Simulation summary

Crystal	Symmetry	System	Functional	Result	measured
4H-SiC	P63mc	-	hybrid DFT (HSE06)	unit-cell edge length a 3.071 Å; lattice constant c 10.05 Å; ρ 3.244 g cm⁻³; average nearest-neighbor distance ⟨dNN⟩ 1.880 Å; mean bond length at the Si site for 4-fold coordination 1.882 Å	a = 3.08, c = 10.082 Å (4H, 298 K), density 3.21 g/cm³ (4H)
BaCuSb	P6_3/mmc	-	DFT (r2SCAN)	unit-cell edge length a 4.601 Å; lattice constant c 9.576 Å; ρ 6.104 g cm⁻³; average nearest-neighbor distance ⟨dNN⟩ 2.963 Å; mean bond length at the Cu site for 3-fold coordination 2.656 Å	a = 4.614, c = 9.412 Å (BeZrSi type)
Ti2Pt3	Cmcm	-	DFT (r2SCAN)	unit-cell edge length a 14.18 Å; cell parameter along the b axis 4.751 Å; lattice constant c 4.628 Å; ρ 14.51 g cm⁻³; average nearest-neighbor distance ⟨dNN⟩ 2.638 Å; mean bond length at the Pt site for 12-fold coordination 2.815 Å	-
LiLa2AuO2Te2	P-4m2	-	DFT-PBEsol	unit-cell edge length a 4.195 Å; lattice constant c 9.491 Å; ρ 7.645 g cm⁻³; average nearest-neighbor distance ⟨dNN⟩ 2.583 Å; mean bond length at the Te site for 4-fold coordination 2.773 Å	-
CsAg2BrCl2	Cmcm	-	DFT (r2SCAN)	unit-cell edge length a 9.865 Å; cell parameter along the b axis 13.47 Å; lattice constant c 5.770 Å; ρ 4.325 g cm⁻³; average nearest-neighbor distance ⟨dNN⟩ 2.771 Å; mean bond length at the Cl site for 2-fold coordination 2.539 Å	-
Ta5Ru	C2/m	-	DFT (r2SCAN)	unit-cell edge length a 10.33 Å; cell parameter along the b axis 3.247 Å; lattice constant c 6.504 Å; ρ 16.19 g cm⁻³; average nearest-neighbor distance ⟨dNN⟩ 2.782 Å; angle β between the conventional lattice vectors a and c 109.0 °	-
Sc3Sb2Te	P-3m1	-	DFT (r2SCAN)	unit-cell edge length a 4.164 Å; lattice constant c 10.20 Å; ρ 5.486 g cm⁻³; average nearest-neighbor distance ⟨dNN⟩ 2.916 Å; mean bond length at the Sb site for 6-fold coordination 2.912 Å	-
MoPt2-type VNi2	-	-	DFT (r2SCAN)	unit-cell edge length a 2.500 Å; cell parameter along the b axis 3.536 Å; lattice constant c 7.535 Å; ρ 8.394 g cm⁻³; average nearest-neighbor distance ⟨dNN⟩ 2.495 Å; mean bond length at the V site for 12-fold coordination 2.506 Å	a = 2.559, b = 3.549, c = 7.641 Å (diffraction, on the paper's own axes)
AlB2-type TiB2	P6/mmm	-	DFT (r2SCAN)	unit-cell edge length a 3.028 Å; lattice constant c 3.227 Å; ρ 4.504 g cm⁻³; average nearest-neighbor distance ⟨dNN⟩ 1.958 Å; mean bond length at the Ti site for 12-fold coordination 2.379 Å	a = 3.026 Å (hexagonal), density 4.5 g/cm³ (whisker)
MgPd3Cu2	P-3m1	-	DFT (r2SCAN)	unit-cell edge length a 4.279 Å; lattice constant c 5.248 Å; ρ 9.393 g cm⁻³; average nearest-neighbor distance ⟨dNN⟩ 2.594 Å; mean bond length at the Mg site for 8-fold coordination 2.631 Å	-
Al3BiTe2	I4/mmm	-	DFT (r2SCAN)	unit-cell edge length a 4.147 Å; lattice constant c 17.61 Å; ρ 5.980 g cm⁻³; average nearest-neighbor distance ⟨dNN⟩ 2.899 Å; mean bond length at the Bi site for 6-fold coordination 2.930 Å	-
VCoGe2	P4/nmm	-	DFT (r2SCAN)	unit-cell edge length a 3.630 Å; lattice constant c 8.161 Å; ρ 7.879 g cm⁻³; average nearest-neighbor distance ⟨dNN⟩ 2.466 Å; mean bond length at the Ge site for 4-fold coordination 2.444 Å	-
Lu3PbC	Pm-3m	-	DFT (r2SCAN)	unit-cell edge length a 4.765 Å; ρ 11.42 g cm⁻³; average nearest-neighbor distance ⟨dNN⟩ 2.580 Å; mean bond length at the Pb site for 12-fold coordination 3.369 Å	-
ZrSeHI	-	2D sheet, bilayer, 0° twist, Se atop Zr	HSE06+D3	unit-cell edge length a 3.668 Å; vertical height h between the lowest and highest atoms 11.05 Å; center-to-center interlayer distance 7.252 Å	-
Au2In2Sn	P3m1	-	DFT (r2SCAN)	unit-cell edge length a 4.450 Å; lattice constant c 7.118 Å; ρ 10.10 g cm⁻³; average nearest-neighbor distance ⟨dNN⟩ 2.820 Å; mean bond length at the Sn site for 11-fold coordination 3.235 Å	-
LaNiSnSi	Cmcm	-	DFT (r2SCAN)	unit-cell edge length a 4.305 Å; cell parameter along the b axis 17.77 Å; lattice constant c 4.348 Å; ρ 6.879 g cm⁻³; average nearest-neighbor distance ⟨dNN⟩ 2.612 Å; mean bond length at the Si site for 4-fold coordination 2.378 Å	-